Computed values

With GGA-PBEsol, we obtain for In$_{3}$LiRh$_{2}$Y$_{3}$ (space group No. 189) a mean atomic volume of 20.6 Å3/atom.

With r2SCAN+D3(BJ), we obtain for SnClI$_{3}$ (space group No. 186) a mean atomic volume of 44.4 Å3/atom.

Calculations on TaCoNiGa (space group F-43m) with GGA-PBEsol yield a mean atomic volume of 12.7 Å3/atom.

With PET-OMat-S (machine-learned potential), we obtain for Fe6Cu3PdNi2 (space group P4/mmm) a mean atomic volume of 12.0 Å3/atom.

Calculations on SnAg$_{2}$Cl$_{6}$ (space group No. 148) (-2% biaxial strain in the (0001) plane) with r2SCAN+D3(BJ) yield a mean atomic volume of 23.3 Å3/atom.

Calculations on Ga$_{2}$AgCuW$_{4}$ (space group No. 6) (+1.5% biaxial strain in the (001) plane) with HSEsol yield a mean atomic volume of 15.4 Å3/atom.

With GGA-PBEsol, we obtain for RhZn13 (space group C2/m) a mean atomic volume of 14.1 Å3/atom.

With GGA-PBEsol, we obtain for Al₃GeMnSiY₃ (space group P-6) (spins alternating (0001) planes) a mean atomic volume of 18.9 Å3/atom.

With GGA-PBEsol, we obtain for MnRuLaSi$_{2}$ (space group No. 119) a mean atomic volume of 17.0 Å3/atom.

With r2SCAN+rVV10, we obtain for LaCd$_{5}$Sr$_{4}$ (space group No. 123) a mean atomic volume of 31.6 Å3/atom.

Calculations on BiHgSrNa (space group No. 216) (-1.5% biaxial strain in the (001) plane) with r²SCAN yield a mean atomic volume of 30.1 Å3/atom.

Calculations on Cd$_{3}$SSe$_{2}$ (space group No. 156) with Stillinger-Weber (force field) yield a mean atomic volume of 26.7 Å3/atom.

Experimentally, CuMoO4 (P-1) has a volume of 11.13 Å³/atom (diffraction). Calculations on CuMoO4-III (space group P-1) with MACE-MPA-0 (machine-learned potential) yield a mean atomic volume of 11.7 Å3/atom.

As measured, YCl3 (C2/m) has a volume of 31.05 Å³/atom (diffraction). With GGA-PBEsol, we obtain for yttrium chloride (space group No. 59) a mean atomic volume of 28.3 Å3/atom.

Measurements on USi3 (Pm-3m) find a volume of 16.44 Å³/atom (diffraction). Calculations on uranium trisilicide (space group No. 221) with HSE yield a mean atomic volume of 15.9 Å3/atom.

With SevenNet-l3i5 (machine-learned potential), we obtain for Ag$_{4}$SeF$_{2}$ (space group No. 10) a mean atomic volume of 20.1 Å3/atom.

With HSE12s, we obtain for Pb$_{2}$Li$_{2}$YCa (space group No. 164) a mean atomic volume of 25.2 Å3/atom.

Calculations on SnZn$_{2}$Co$_{3}$ (space group No. 164) with GGA-PBEsol yield a mean atomic volume of 12.4 Å3/atom.

Calculations on Sn$_{4}$TeS$_{7}$ (space group No. 156) (+3% biaxial strain in the (0001) plane) with DFT-LDA yield a mean atomic volume of 23.2 Å3/atom.

Calculations on Cu$_{5}$Ni$_{3}$ (space group No. 99) (-1% uniaxial strain along [110]) with PET-OMat-S (machine-learned potential) yield a mean atomic volume of 11.3 Å3/atom.

Calculations on Sn$_{2}$ScN$_{3}$ (space group No. 164) with PET-OMAD-S (machine-learned potential) yield a mean atomic volume of 13.0 Å3/atom.

With GGA-PBEsol, we obtain for W$_{4}$Ti$_{5}$ (space group No. 139) a mean atomic volume of 15.9 Å3/atom.

Calculations on Sc$_{2}$S$_{2}$Te (space group No. 71) (-1.5% biaxial strain in the (001) plane) with PET-MAD-S 1.6 (machine-learned potential) yield a mean atomic volume of 24.9 Å3/atom.

With GGA-PBEsol, we obtain for PbSn$_{2}$Ti$_{3}$Zr$_{3}$ (space group No. 189) a mean atomic volume of 20.5 Å3/atom.